Within PBE, UNCl in P4/nmm is found to have a largest site-resolved magnetic moment of 1.57 μB, a volume magnetization μ0M of 0.38 T, an absolute spin polarisation at the Fermi level of 100 % and a FM stabilisation energy against the most favourable competing order of 1 meV per magnetic atom.

Cs4CuNi3O8 in #38 was studied in r²SCAN, where its largest site-resolved magnetic moment equals 0.70 μB.

Within r2SCAN+U, ferric vanadate (FeVO4) in #216 is found to have a largest site-resolved magnetic moment of 3.78 μB, a volume magnetization μ0M of 0.00 T and a FM stabilisation energy against the most favourable competing order of -18 meV per magnetic atom. Experimentally, FeVO4 (P-1) has an ordered moment of 4.51 μB (for Fe, the largest of three sites, along the ellipse's major axis, at 2 K, by neutron diffraction).

vanadium(II) bromide (VBr2) in #164 was studied in r2SCAN+U+rVV10, where its largest site-resolved magnetic moment equals 2.57 μB, its volume magnetization μ0M equals 0.00 T and its FM stabilisation energy against the most favourable competing order equals -19 meV per magnetic atom.

MnFeAl2 in #139 was studied in r²SCAN, where its largest site-resolved magnetic moment equals 3.24 μB and its absolute spin polarisation at the Fermi level equals 0.0 %.

Within r2SCAN+U, Fe2GaCrO6 in #7 is found to have a largest site-resolved magnetic moment of 3.90 μB, a volume magnetization μ0M of 0.00 T and a FM stabilisation energy against the most favourable competing order of -131 meV per magnetic atom.

Cu3MnO5 in P2/m was studied in r²SCAN (remark: the magnetic order is undecided), where its largest site-resolved magnetic moment equals 2.50 μB, its volume magnetization μ0M equals 0.00 T, its absolute spin polarisation at the Fermi level equals 73 % and its FM stabilisation energy against the most favourable competing order equals -38 meV per magnetic atom.

GdZnAl in P63/mmc was studied in r²SCAN, where its largest site-resolved magnetic moment equals 7.26 μB, its volume magnetization μ0M equals 1.41 T, its absolute spin polarisation at the Fermi level equals 1 % and its FM stabilisation energy against the most favourable competing order equals 32 meV per magnetic atom.

K2CuIO6 in P-3m1 was studied in r²SCAN, where its largest site-resolved magnetic moment equals 0.92 μB, its volume magnetization μ0M equals 0.00 T and its FM stabilisation energy against the most favourable competing order equals -5.3 meV per magnetic atom.

Mn3NiZnGa in P3m1 was studied in PBE, where its largest site-resolved magnetic moment equals 3.20 μB, its volume magnetization μ0M equals 0.00 T, its absolute spin polarisation at the Fermi level equals 0.0 % and its FM stabilisation energy against the most favourable competing order equals -42 meV per magnetic atom.

CaFe2GeO6 in C2 was studied in r2SCAN+U, where its largest site-resolved magnetic moment equals 4.00 μB, its volume magnetization μ0M equals 0.00 T and its FM stabilisation energy against the most favourable competing order equals -150 meV per magnetic atom.

Ti2FeIrSb2 in #160 was studied in r²SCAN (remark: the magnetic order is undecided), where its largest site-resolved magnetic moment equals 1.90 μB, its volume magnetization μ0M equals 0.10 T, its absolute spin polarisation at the Fermi level equals 83 % and its FM stabilisation energy against the most favourable competing order equals 1 meV per magnetic atom.

Within r²SCAN, CrTe2 in Pnnm is found to have a largest site-resolved magnetic moment of 2.92 μB, a volume magnetization μ0M of 0.34 T, an absolute spin polarisation at the Fermi level of 23 % and a FM stabilisation energy against the most favourable competing order of 9 meV per magnetic atom. Experimentally, CrTe2 (P-3m1) has a saturation moment per atom of 0.5667 μB.

Within r²SCAN, Mn3AsN in #115 is found to have a largest site-resolved magnetic moment of 3.73 μB, a volume magnetization μ0M of 0.00 T, an absolute spin polarisation at the Fermi level of 0.0 % and a FM stabilisation energy against the most favourable competing order of -367 meV per magnetic atom.

Within HSE06, Rb2CuF5 in #123 is found to have a largest site-resolved magnetic moment of 1.27 μB, a volume magnetization μ0M of 0.00 T and a FM stabilisation energy against the most favourable competing order of -105 meV per magnetic atom.

Within r2SCAN+rVV10, Mn3Cd3As2Te3 in #44 (remark: the magnetic order is undecided) is found to have a largest site-resolved magnetic moment of 4.40 μB, a volume magnetization μ0M of 0.19 T and a FM stabilisation energy against the most favourable competing order of -254 meV per magnetic atom.

Within r2SCAN+U, Ni4FeO5 in #12 is found to have a largest site-resolved magnetic moment of 3.37 μB, a volume magnetization μ0M of 0.00 T and a FM stabilisation energy against the most favourable competing order of -101 meV per magnetic atom.

Within r²SCAN, YMnCu in #74 is found to have a largest site-resolved magnetic moment of 3.82 μB, a volume magnetization μ0M of 0.00 T, an absolute spin polarisation at the Fermi level of 0.0 % and a FM stabilisation energy against the most favourable competing order of -114.7 meV per magnetic atom.

Within r²SCAN, Sr3N2(CN2)2 in #2 is found to have a largest site-resolved magnetic moment of 0.29 μB, a volume magnetization μ0M of 0.00 T and a FM stabilisation energy against the most favourable competing order of -89.1 meV per magnetic atom.

Within r²SCAN, Pu3Pb in Pm-3m is found to have a largest site-resolved magnetic moment of 5.59 μB, a volume magnetization μ0M of 1.89 T, an absolute spin polarisation at the Fermi level of 83 % and a FM stabilisation energy against the most favourable competing order of 139 meV per magnetic atom.

LiMnP in P4/nmm was studied in r²SCAN, where its largest site-resolved magnetic moment equals 3.55 μB, its volume magnetization μ0M equals 0.00 T and its FM stabilisation energy against the most favourable competing order equals -431.5 meV per magnetic atom.

Within r2SCAN+rVV10, Sr2Mn2SbAs3 in #44 is found to have a largest site-resolved magnetic moment of 3.92 μB, a volume magnetization μ0M of 0.00 T and a FM stabilisation energy against the most favourable competing order of -451 meV per magnetic atom.

FeGaF6 in #148 was studied in r²SCAN, where its largest site-resolved magnetic moment equals 4.05 μB, its volume magnetization μ0M equals 0.00 T and its FM stabilisation energy against the most favourable competing order equals -7 meV per magnetic atom.

FeRhSb4 in #10 was studied in r²SCAN, where its largest site-resolved magnetic moment equals 2.08 μB, its volume magnetization μ0M equals 0.00 T, its absolute spin polarisation at the Fermi level equals 0.0 % and its FM stabilisation energy against the most favourable competing order equals -25 meV per magnetic atom.

Within PBE, NbRhSb in F-43m is found to have a largest site-resolved magnetic moment of 0.55 μB, a volume magnetization μ0M of 0.16 T, an absolute spin polarisation at the Fermi level of 38 % and a FM stabilisation energy against the most favourable competing order of 12 meV per magnetic atom.

Within r²SCAN, CuU3N6 in #11 is found to have a largest site-resolved magnetic moment of 0.84 μB.

CrMoO4 in #65 was studied in r2SCAN+U, where its largest site-resolved magnetic moment equals 2.43 μB, its volume magnetization μ0M equals 0.73 T and its FM stabilisation energy against the most favourable competing order equals 15 meV per magnetic atom.

Within r²SCAN, GdHS in #194 is found to have a largest site-resolved magnetic moment of 6.84 μB, a volume magnetization μ0M of 0.00 T and a FM stabilisation energy against the most favourable competing order of -8 meV per magnetic atom.

Within r²SCAN, Cr2ReO6 in #136 is found to have a largest site-resolved magnetic moment of 2.38 μB, a volume magnetization μ0M of 0.89 T and a FM stabilisation energy against the most favourable competing order of 3 meV per magnetic atom. Measurements on Cr2ReO6 (P42/mnm) find an ordered moment of 1.63 μB (for Cr, 2 K, neutron powder diffraction).

BaFe2O4 in C2 was studied in PBE, where its largest site-resolved magnetic moment equals 3.17 μB, its volume magnetization μ0M equals 0.00 T and its FM stabilisation energy against the most favourable competing order equals -656 meV per magnetic atom. In the lab, BaFe2O4 (gamma, stuffed tridymite, orthorhombic Cmc2_1, Cmc21) shows an ordered moment of 3.74 μB (for Fe, 300 K, neutron powder diffraction).

Within r2SCAN+rVV10, RbGdTeS in #59 is found to have a largest site-resolved magnetic moment of 6.98 μB, a volume magnetization μ0M of 0.00 T and a FM stabilisation energy against the most favourable competing order of -3 meV per magnetic atom.

Within r2SCAN+U, CsV2O5 in #33 (remark: the magnetic order is undecided) is found to have a largest site-resolved magnetic moment of 0.75 μB and a volume magnetization μ0M of 0.09 T.